Q: What does PET-OMat-S (machine-learned potential) give for orthorhombic Mg5Ir6Al (Immm)?
A: The E_f is -0.41 eV atom⁻¹.

Task: estimate the BEEF-vdW result for rhombohedral Ti3WCu3 (R3m) (remark: doubtful: it includes the strain energy of another functional's geometry).
Answer: E_f 0.14 eV atom⁻¹

Experimentally, K2O (Fm-3m) has a formation enthalpy of -361.5 kJ/mol (298 K).
Task: estimate the rev-vdW-DF2 result for rhombohedral K2O (R-3m).
Answer: E_f -1.14 eV atom⁻¹

Q: What does AM05 give for tetragonal Ba4ZnO5 (I4) (remark: doubtful: it includes the strain energy of another functional's geometry)?
A: The E_f is -2.28 eV atom⁻¹.

Task: estimate the MACE-MPA-0 (machine-learned potential) result for TiMo2AlC2 (P63/mmc).
Answer: E_f -0.48 eV atom⁻¹

Q: What does hybrid DFT (HSE06) give for rhombohedral ZnSc2SnO6 (R3)?
A: The E_f is -2.67 eV atom⁻¹.

Task: estimate the SCAN+rVV10 result for wolframite-type GaTaO4 (P2/c).
Answer: E_f -2.74 eV atom⁻¹

Q: What does optB88-vdW give for C12H4I4Te2S4 (P-1) (remark: doubtful: it includes the strain energy of another functional's geometry)?
A: The E_f is 0.21 eV atom⁻¹.

Q: What does DFT (LDA) give for cubic MgPo (F-43m)?
A: The E_f is -0.55 eV atom⁻¹.

Task: estimate the LDA+SOC result for HfVMoGa4 (I-4m2).
Answer: E_f -0.36 eV atom⁻¹

Task: estimate the DFT (PBEsol) result for hexagonal NbFeAs (P-62m) (remark: not the ground state).
Answer: E_f -0.50 eV atom⁻¹

Q: What does PET-OMat-S (machine-learned potential) give for monoclinic InGaS2Se (Cm)?
A: The E_f is -0.57 eV atom⁻¹.

Task: estimate the DFT (PBEsol) result for trigonal B2Se3 (P3121).
Answer: E_f 0.07 eV atom⁻¹

Task: estimate the SevenNet-0 (machine-learned potential) result for AlSc7N8 (R-3m).
Answer: E_f -1.84 eV atom⁻¹

Task: estimate the vdW-DF3-opt1 result for orthorhombic Li2PdS2 (Cmc21) (remark: doubtful: it includes the strain energy of another functional's geometry).
Answer: E_f -1.00 eV atom⁻¹

Task: estimate the hybrid DFT (HSE06) result for Y2Ir4InGe3 (P-4m2).
Answer: E_f -0.82 eV atom⁻¹

Q: What does DFT (PBEsol) give for hexagonal Sc4AuHgC2 (P-6m2)?
A: The E_f is -0.59 eV atom⁻¹.

Q: What does DFT (PBEsol) give for tetragonal Zr4CoNi (I422)?
A: The E_f is -0.32 eV atom⁻¹.

Task: estimate the AM05 result for tetragonal ordered PbS0.5Se0.5 (P4/mmm).
Answer: E_f -0.50 eV atom⁻¹

Q: What does DFT (PBEsol) give for CsRb2BiO4 (I-42m)?
A: The E_f is -1.25 eV atom⁻¹.

Q: What does PET-OMat-S (machine-learned potential) give for hexagonal CdCu6In (P-6m2)?
A: The E_f is 0.03 eV atom⁻¹.

Task: estimate the vdW-DF2 result for orthorhombic MgCd4Zn2Te7 (Imm2) (remark: doubtful: it includes the strain energy of another functional's geometry).
Answer: E_f -0.50 eV atom⁻¹

Task: estimate the rev-vdW-DF2 result for monoclinic Ti6P3Se4S2 (C2/m).
Answer: E_f -1.24 eV atom⁻¹

Task: estimate the SevenNet-0 (machine-learned potential) result for tetragonal BaIn4GeSi2 (P4/mmm).
Answer: E_f -0.12 eV atom⁻¹

Task: estimate the SevenNet-0 (machine-learned potential) result for cubic Mn2CoCd (F-43m) (remark: not the ground state).
Answer: E_f 0.34 eV atom⁻¹

Task: estimate the DFT (PBEsol) result for monoclinic Sn2Pb2HgSe5 (Cm).
Answer: E_f -0.40 eV atom⁻¹

Task: estimate the LAK result for rhombohedral AgAlS2 (R3m).
Answer: E_f -0.86 eV atom⁻¹

In experiments on IrGe (Pnma), the formation enthalpy is -66.21 kJ/mol (direct synthesis calorimetry).
Q: What does rVV10 give for monoclinic IrGe (C2/m)?
A: The E_f is -0.12 eV atom⁻¹.

Task: estimate the DFT (LDA) result for Ru7Ir (P4/mmm) (remark: doubtful: it includes the strain energy of another functional's geometry).
Answer: E_f 0.56 eV atom⁻¹

Q: What does PET-MAD-S 1.6 (machine-learned potential) give for Mg2Hg2ZnSe5 (I-4m2)?
A: The E_f is -0.85 eV atom⁻¹.

Task: estimate the DFT (r2SCAN) result for tetragonal TiGeO4 (I-4).
Answer: E_f -2.49 eV atom⁻¹

Task: estimate the DFT (PBEsol) result for orthorhombic Ti3Nb2VGeSi2 (Amm2).
Answer: E_f -0.60 eV atom⁻¹